{"compound": "ScRhTe", "space_group": "F-43m", "system": "+2.25% biaxial strain in the (001) plane", "method": "LDA", "calculated band gap [eV]": 0.17}
{"compound": "monoclinic wolframite NbO₄Sc", "method": "HSE06", "calculated band gap [eV]": 5.20, "measured": "band gap 4.8 eV (monoclinic wolframite-type, powder, UV-vis diffuse reflectance)"}
{"compound": "GaNiO₃", "space_group": "P6₃/mmc", "method": "r²SCAN", "calculated band gap [eV]": 0.00}
{"compound": "BGaP₂", "space_group": "P3m1", "system": "-3% equibiaxial strain in (0001)", "method": "r²SCAN", "remark": "doubtful: the gap is so narrow that the bands may be crossed or inverted", "calculated band gap [eV]": 0.14}
{"compound": "ordered In₀.₂₅Al₀.₇₅Bi", "space_group": "P3m1", "system": "fixed InAl₃Sb₄ cell", "method": "HSE06", "calculated band gap [eV]": 0.24}
{"compound": "Ba₂H₆Mg", "space_group": "P3̄m1", "method": "DSH", "calculated band gap [eV]": 4.55}
{"compound": "CO₃Sr", "space_group": "R3m", "system": "uniaxial strain ∥ [11̄00]: +1%", "method": "HSE06", "calculated band gap [eV]": 6.27}
{"compound": "AsF₆Tl", "space_group": "R3̄", "system": "+3% biaxial (112̄0) strain at constant perpendicular cell length", "method": "LDA", "calculated band gap [eV]": 4.92}
{"compound": "BaSe3", "space_group": "Aea2", "method": "DSH+SOC", "calculated band gap [eV]": 1.85, "measured": "BaSe3 (P-421m): band gap 1.6 eV (powder, optical absorption edge)"}
{"compound": "epsilon1-Cu₃Ge", "space_group": "Pmmn", "system": "-1.5% equibiaxial strain in (001)", "method": "HSE06", "calculated band gap [eV]": 0.00}
{"compound": "FeGa", "space_group": "Pm3̄m", "system": "fixed FeAl cell", "method": "LDA", "calculated band gap [eV]": 0.00}
{"compound": "Heusler ScPd2Sn", "space_group": "Fm-3m", "system": "+3% uniaxial strain along [001], other dimensions held", "method": "HSE06", "calculated band gap [eV]": 0.00, "measured": "unstrained ScPd2Sn (BiF3 type, Fm-3m): band gap 0 eV (a metal, no gap)"}